DFT results

formula  space group  system  measured  functional  remark  result
chalcopyrite CdSiSb$_{2}$  -  -  -  PBEsol  -  cell volume per atom 30 A^3/atom
tetragonal TiCoAl$_{5}$  P4/mmm, No. 123  -  -  LDA  -  cell volume per atom 15 A^3/atom
tetragonal Mg$_{4}$ZnO$_{5}$  I4/mmm, No. 139  P = 6 GPa  -  r²SCAN  -  dilatation ΔV/V -3.155 %
TiHfAu  P4/nmm  -  -  r²SCAN  -  intrinsic resistivity at 300 K 78 μΩ·cm
α-quartz SiO2  P3221  +6.75% shear strain between [1-100] and [0001]  unstrained SiO2 (P3221): highest zone-centre phonon = 1157 cm⁻¹ (1.5 K, infrared reflectivity fit)  HSE06  without LO-TO splitting  top zone-centre optical mode 1217 cm⁻¹
rhombohedral Na$_{2}$CdSnBr$_{6}$  R3, No. 146  -  -  PBEsol+D3(BJ)  doubtful: it includes the strain energy of another functional's geometry  formation energy from the elements -1.3 eV/atom
Cu2Al2SeS3  C2  -1% uniaxial strain along [010]  -  r²SCAN  without LO-TO splitting  top zone-centre optical mode 439 cm⁻¹
tetragonal Sr$_{2}$SnAgN  P4/mmm, No. 123  -  -  PBEsol  -  DOS within ~0.2 eV of E$_{F}$ 0.530 states/eV per atom; ħω_p (directional average) 4.740 eV; basal-plane Drude plasma energy ħω_p 4.821 eV; direction-averaged resistivity scaling figure of merit (ρ$_{0λ}$) 13.87 10⁻¹⁶ Ω m²; ρλ figure of merit for basal-plane transport 13.83 10⁻¹⁶ Ω m²; ρ$_{0}$ × λ (∥ c) 13.95 10⁻¹⁶ Ω m²